Simulation summary

Compound, Space group, Case, Theory, Remark, Magnetization M [μ_B/atom], lab value
NiCoSi, "P4/nmm, #129", at the lattice parameters of RuCoSi, vdW-DF-C09, -, 0.02, -
orthorhombic Cu2MnGeSe4, -, -, GAM, -, 0.62, -
CdCoSe2, "P-4m2, #115", -, rVV10, not the ground state, 0.73, -
C4H16Cl4FeN2, "P2_1/c, #14", 0.5 GPa, LDA, -, 0.15, -
Ta4RhFe3, "P4/mmm, #123", -, PBEsol, -, 0.42, -
CoAu2Ni2, I4mm, -, MS-PBEl, -, 0.61, -
NiAgRh5, "R3m, #160", -, PBEsol, -, 0.07, -
tetragonal La3Ni2O7, -, -, r2SCAN, -, 0.25, -
Mo2CrPtN, "P4/mmm, #123", -, LDA, -, 0.00, -
D019 Fe3Ga, -, parallel magnetic moments, PBEsol+SOC, -, 1.59, -
FeRhCo2, "P4/mmm, #123", -, PBEsol, -, 1.49, -
CrF3, "Pm-3m, #221", -, optB86b-vdW+U, -, 0.75, -
SrMnPb, P4/nmm, on the lattice of SrMnGe, PBEsol+SOC, -, 0.86, -
MnCoGe, "P6_3/mmc, #194", -1.5% [11-20] uniaxial strain, HSE06, -, 1.56, unstrained MnCoGe (P63/mmc): net moment 0.927 μB/atom
RuNb2Cr2N5, Imm2, -, r2SCAN, -, 0.48, -
hexagonal U3O8, -, starting from the P-62m structure, PBEsol+SOC, doubtful, 0.11, -
Pt5Ni, "P4/mmm, #123", "spin-polarized, FM", r2SCAN, doubtful, 0.51, -
UIr, "P2_1/c, #14", +3% [010] uniaxial strain, PBEsol, -, 0.66, "unstrained UIr (P21/c): saturation moment per atom 0.25 μB (2 K, magnetisation along the easy axis)"
Mn2Ga2S5, P63/mmc, on the lattice of Co2Ga2S5, r2SCAN+rVV10, -, 1.10, -
CrPt2In, "P4/mmm, #123", (001) plane strained biaxially by +2.4%, r2SCAN, -, 0.00, -
MoCo2Pt, "P4/mmm, #123", -, r2SCAN, -, 0.61, -
Nb3WFe2, "P4/mmm, #123", "spin-polarized, FM", LDA, -, 0.28, -
C12H36Br2P4Tc, "I-42m, #121", -, HSE06, -, 0.02, -
Co3PtPdNi7, "Pmmm, #47", -, PBEsol+SOC, -, 0.85, -
Fe7Ir3PdNi3, P4mm, -, PBEsol, -, 1.39, -
TiTa4Fe5, "P4/mmm, #123", +2.4% biaxial (001) strain at constant perpendicular cell length, PBEsol, doubtful, 0.36, -
LaFe2Si2N, "Cmmm, #65", -, HSE06, not the ground state, 0.00, -
CoPt3, "C2/m, #12", ++− spin pattern, MS0, -, 0.22, Co0.25Pt0.75 (Pm-3m): saturation moment per atom 0.7 μB
Zr2TiCu3, "P4/mmm, #123", -, r2SCAN, -, 0.42, -
CrBiO3, "Pm-3m, #221", at the lattice parameters of TiBiO3, TASK, -, 0.60, "unstrained CrBiO3 (C2/c): saturation moment per atom 0.01 μB (in a saturating field, approximate weak net moment of antiferromagnet, below 120 K)"
SnHfReS6, "P3m1, #156", -, rMS-RPBEl, -, 0.10, -
alpha-Fe, -, -1.6% [111] uniaxial strain, MVS, -, 2.62, unstrained Fe (Im-3m): saturation moment per atom 2.22 μB (from saturation magnetisation)